First-principles data

r2SCAN+D4 gives beta-K2SO4 a bulk modulus of 36 GPa.

r2SCAN+D3 gives TaCl4 (space group No. 12) an atomic volume of 24.5 Å³ per atom. As measured, it has a volume of 24.57 Å³/atom (diffraction).